First-principles data

We ran EV93 on the (001) surface of Pd6Au3In2Sb [Immm] (6.4 Å film) and found that its work function is 3.95 eV.

When D019 Fe<sub>3</sub>Ge(10-11) surface (9.0 Å thick film) is calculated with PBEsol, the work function is 4.37 eV.

We ran HSE06 on a thin film exposing the (11-20) face of TlVF<sub>2</sub> (ca. 10 Å thick, in the ordered crystal's own setting, outermost Tl sites occupied by Ga) and found that its work function is 2.90 eV.

We ran r2SCAN+SOC on HfSc<sub>2</sub>B<sub>6</sub>(10-10) surface [P6/mmm, #191] (9.4 Å thick film) and found that its work function is 3.75 eV.

When Rh<sub>4</sub>Zr<sub>3</sub>Mg(11-20) surface [R-3m, #166] (6.8 Å thick film) is calculated with HSE06, the work function is 4.08 eV.

We ran r²SCAN on Pd<sub>3</sub>Ir<sub>2</sub>(10-11) surface [R-3m, #166] (7.1 Å thick film) and found that its work function is 5.06 eV.

We ran r²SCAN on Al<sub>4</sub>NiY<sub>2</sub>Si<sub>2</sub>(0 0 1) surface [I4/mmm, #139] (9.5 Å thick film) and found that its work function is 2.60 eV.

When the (110) surface of Au3In3Sn2 [Pmm2] (4.8 Å film) is calculated with PBEsol, the work function is 4.54 eV.

When a thin film exposing the (10-11) face of Ru<sub>5</sub>Cr<sub>8</sub> (thickness t ≈ 8 Å) is calculated with r²SCAN, the work function is 4.45 eV.

We ran PBEsol on hcp tin(0001) surface (10.6 Å thick film) and found that its work function is 4.21 eV. In the lab, Sn (I41/amd) shows a work function of 4.42 eV.

We ran LDA on the (100) surface of Hf2Ni2Zn3 [C2/m] (4.1 Å film) and found that its work function is 3.67 eV.

We ran PBEsol on a (10-10) film of Ti4Nb3Pt2 (about 8 Å thick (on the ordered crystal's own axes), with Au for the outermost Pt) and found that its work function is 4.02 eV.

We ran HSE06 on AuSrBa<sub>4</sub>(1 1 0) surface [P2<sub>1</sub>/m, #11] (10.6 Å thick film) and found that its work function is 2.39 eV.

When a (0001) film of Cu3Sn (about 8 Å thick) is calculated with r²SCAN (remark: doubtful: the k-mesh, or the interpolation on it, may be too coarse), the work function is 4.58 eV.

When the (010) surface of YScGe2 [Pmc21] (16.7 Å film) is calculated with rMS-RPBEl, the work function is 3.31 eV.

We ran r2SCAN+SOC on the (10-11) surface of Nb7Rh6 [R-3m] (8.9 Å film) and found that its work function is 4.23 eV.

We ran PBEsol on HgPd(0 0 1) surface [P2<sub>1</sub>3, #198] (5.2 Å thick film) and found that its work function is 4.61 eV.

When GaCoZr<sub>2</sub>(0 1 0) surface [P2<sub>1</sub>/m, #11] (7.5 Å thick film) is calculated with r²SCAN, the work function is 3.89 eV.

When the (10-10) surface of La3Pt2In3 [P-62m] (6.7 Å film) is calculated with optPBE-vdW, the work function is 3.20 eV.

When Fe<sub>2</sub>CrV(1 1 0) surface [F-43m, #216] (8.0 Å thick film) is calculated with SOGGA, the work function is 4.86 eV.

When RuHf<sub>2</sub>Ge<sub>2</sub>(1 0 0) surface [P4/mbm, #127] (9.6 Å thick film) is calculated with PBEsol, the work function is 4.14 eV.

We ran PBEsol on ZnScY<sub>2</sub>(1 1 0) surface [P4mm, #99] (9.7 Å thick film) and found that its work function is 3.17 eV.

When a neutral Nb vacancy in a sheet of NbMoSe4 (36-atom cell) is calculated with optB86b-vdW, the work function is 5.37 eV.

When GaGe<sub>2</sub>Bi(1 1 0) surface [I-42d, #122] (10.6 Å thick film) is calculated with TM, the work function is 4.24 eV.

We ran HSE06 on PtRu<sub>2</sub>Ti<sub>3</sub>(1 1 0) surface [P4/mmm, #123] (4.4 Å thick film) and found that its work function is 4.21 eV.

When NiCo<sub>2</sub>Ti<sub>2</sub>Si<sub>4</sub>(11-20) surface [P-3m1, #164] (3.8 Å thick film) is calculated with r²SCAN, the work function is 4.18 eV.

We ran PBEsol on IrCaSr<sub>2</sub>(0 1 0) surface [Pnma, #62] (14.5 Å thick film) (remark: doubtful: the k-mesh, or the interpolation on it, may be too coarse) and found that its work function is 2.51 eV.

When a nanosheet of TeSeF [P-1, #2] (3 ML) is calculated with rVV10, the work function is 5.61 eV.

We ran HSE06 on Pt<sub>8</sub>Zr(1 1 0) surface [I4/mmm, #139] (11.9 Å thick film) and found that its work function is 5.43 eV.

When Zn<sub>3</sub>AuSr(1 0 0) surface [I4mm, #107] (4.3 Å thick film) is calculated with HISS, the work function is 3.14 eV.

When a thin film exposing the (101) face of Cu<sub>3</sub>AgPd<sub>2</sub> (slab thickness ca. 8 Å, Miller indices {310} in the underlying cubic lattice, Au substitution at the outermost Cu positions) is calculated with r²SCAN, the work function is 4.71 eV.

We ran HSE06 on the (010) surface of NiGeP3 [Cc] (21.1 Å film) and found that its work function is 4.60 eV.